At the r²SCAN+rVV10 level, a 2D form of SnTi3S8 shows a CBM depth below vacuum of 6.39 eV.
Measurements on RuO2 (P42/mnm) find a work function of 5.1 eV. At the WC level, the (100) surface of RuO2 (P42/mnm) (11.2 Å film) shows a work function φ of 5.66 eV.
Experiment gives bulk AlAs (zincblende, F-43m) a smallest direct gap of 3.02 eV (300 K, earlier measurement quoted from literature). According to HSEsol, a (110)-oriented B3 AlAs surface (18.1 Å film) has a calculated smallest direct gap of 2.180 eV.
According to AM05, a (001) film of PtCu2Al2 (about 13 Å thick ({110} on the underlying tetragonal axes)) has a work function φ of 3.53 eV.
At the PBE+D3 level, a neutral oxygen vacancy (V_O) (site 2 of 2) in AlGaO3 (R32, rhombohedral) (40-atom cell, from the pure elements) (remark: doubtful: it includes the strain energy of another functional's geometry) shows a defect formation energy of 4.85 eV.
At the GGA-PBEsol level, the (10-10) surface of breithauptite (NiSb) (P63/mmc) (13.6 Å film) shows a density of states within about 0.2 eV of the Fermi energy of 0.598 states/eV per atom.
According to PET-OMat-S (machine-learned potential), ordered Sn0.4Ge0.6 (Cm, monoclinic) has a polycrystalline shear modulus in the Voigt-Reuss-Hill approximation of 29.18 GPa, a VRH Young's modulus of 72.09 GPa, a VRH Poisson's ratio of 0.235 and a Vickers hardness (empirical model) of 4.406 GPa.
According to GGA-PBEsol, selenium on the fluorine site (Se_F) in SrHF (I-4m2, tetragonal) (under +0.75% of biaxial strain in the (001) plane, 1 in 8) has a cell parameter a of 4.112 angstrom, a c-axis lattice parameter of 6.024 angstrom, a mean distance between the dopant and its 4 nearest neighbours of 2.757 angstrom and a relative change in volume per atom of 5.161 %.
According to LDA (VWN), phosphorus on the sulfur site (P_S) in rock-salt PbS (1 in 16) has a calculated occupied-unoccupied gap of 0.000 eV.
In the lab, the (0001) surface of Co (P63/mmc) shows a work function of 5.1 eV (hcp, (0001) face, 300 K, photoemission). According to LDA, a (0001)-oriented hcp Co surface (10.1 Å film) has a work function φ of 5.00 eV.
At the rev-vdW-DF2 level, a neutral molybdenum vacancy (V_Mo) (site 2 of 4) in ordered MoS0.25Se1.75 (P3m1, trigonal) (36-atom cell, from the pure elements) shows a defect formation energy of 5.21 eV.
According to GGA-PBEsol, Na3AsS4 (P-421c, tetragonal) has a calculated smallest direct gap of 1.431 eV.
According to GGA-PBE, the (110) surface of TiSnS4 (Imma) (5.1 Å film) has a CBM depth below vacuum of 5.17 eV.
Experiment gives PbTe (Fm-3m) a longitudinal speed of sound of 2900 m/s (NaCl type), a transverse speed of sound of 1600 m/s (NaCl type) and a Debye temperature of 125 K (cubic, single crystal). At the SevenNet-l3i5 (machine-learned potential) level, rock-salt PbTe (Fm-3m) shows an isotropic aggregate V_P of 2.938 km/s, a S-wave velocity of the polycrystalline material of 1.651 km/s and a Θ_D (elastic) of 166.5 K.
According to PW91, a (010)-oriented AgS surface (C2/c, monoclinic) (8.5 Å film) has a density of states within about 0.2 eV of the Fermi energy of 0.711 states/eV per atom.
At the GGA-PBE level, MoSi2C3 (Imm2) shows a formation energy per atom of 0.22 eV/atom.
At the r²SCAN+D3(BJ) level, chlorine on the sulfur site (Cl_S) (next to 2 Pd and 1 Pt) in PdPtTe2S2 (Pm, monoclinic) (1 in 8) shows a density of states within about 0.4 eV of the Fermi energy of 0.349 states/eV per atom.
At the MACE-MPA-0 (machine-learned potential) level, a neutral Ce vacancy in Ag2CeYSe4 (C2/m) (32-atom cell, from the pure elements) shows a defect formation energy of 3.58 eV.
According to PET-OMAD-S (machine-learned potential), a (11-20)-oriented Al4TiLa surface (P6/mmm, hexagonal) (8.9 Å film) has a surface energy σ of 0.98 J m-2.
At the LDA level, a (11-20)-oriented TiS surface (P-6m2, hexagonal) (9.6 Å film) shows a surface energy σ of 2.17 J m-2.
According to GGA-PBEsol, a (110) film of TaNbC2 (about 11 Å thick ({100} on the underlying cubic axes), with Hf for the outermost Nb) (remark: doubtful) has a density of states within about 0.2 eV of the Fermi energy of 0.341 states/eV per atom.
According to PBE+D3(BJ), a sheet of Y2Bi2Se3Te3 (Cm) (1 layer) has an average nearest-neighbour interatomic distance of 2.929 angstrom, a z_max − z_min of the atomic positions of 7.170 angstrom, a cell parameter a of 4.234 angstrom and a unit-cell parameter b of 7.324 angstrom.
At the PBEsol+D3 level, a (100)-oriented GaIn2As3 surface (I-4m2, tetragonal) (6.2 Å film) shows an IP of 4.84 eV.
According to LDA, the (001) face of C2/c clinoferrosilite (FeSiO3) (7.5 Å film) (remark: doubtful: it includes the strain energy of another functional's geometry) has a surface energy σ of 1.80 J m-2.
At the r²SCAN+rVV10 level, Cd substituting for Sn in A15 Nb3Sn (Pm-3n) (1 in 8) shows a substitutional energy of 1.82 eV.
According to GGA-PBEsol, AlKTe2 (I4/mcm, tetragonal) has a mass density of 4.294 g/cm³, an average nearest-neighbour interatomic distance of 2.850 angstrom, a cell parameter a of 8.490 angstrom, a c-axis lattice parameter of 6.894 angstrom and an Al–neighbour distance averaged over the 4 closest atoms of 2.651 angstrom.
According to r²SCAN, a (0001)-oriented ordered W0.75Mo0.25 surface (R-3m, rhombohedral) (4.6 Å film) (remark: doubtful: it includes the strain energy of another functional's geometry) has a surface energy σ of 3.59 J m-2.
At the GGA-PBE level, a (0001)-oriented C40 NbSi2 surface (4.4 Å film) shows a density of states within about 0.2 eV of the Fermi energy of 0.556 states/eV per atom.
According to r²SCAN, Nb2ZrHfN4 (Pmm2, orthorhombic) has a mass density of 9.477 g/cm³, an average nearest-neighbour interatomic distance of 2.224 angstrom, a Hf–neighbour distance averaged over the 6 closest atoms of 2.264 angstrom and a Zr–neighbour distance averaged over the 6 closest atoms of 2.283 angstrom.
At the PBE+D3(BJ) level, neutral gallium on the arsenic site (Ga_As) in Ga4P2SbAs (I-4, tetragonal) (40-atom cell, from the pure elements) (remark: doubtful: it includes the strain energy of another functional's geometry) shows a defect formation energy of 1.87 eV.
At the r²SCAN level, neutral cobalt on the tantalum site (Co_Ta) in Ta2CoO6 (P42/mnm, tetragonal) (36-atom cell, from the pure elements) shows a defect formation energy of 8.58 eV.
At the LDA level, a (11-20)-oriented ordered In0.5Ga0.5P surface (R-3m, rhombohedral) (3.7 Å film) shows a work function φ of 4.85 eV.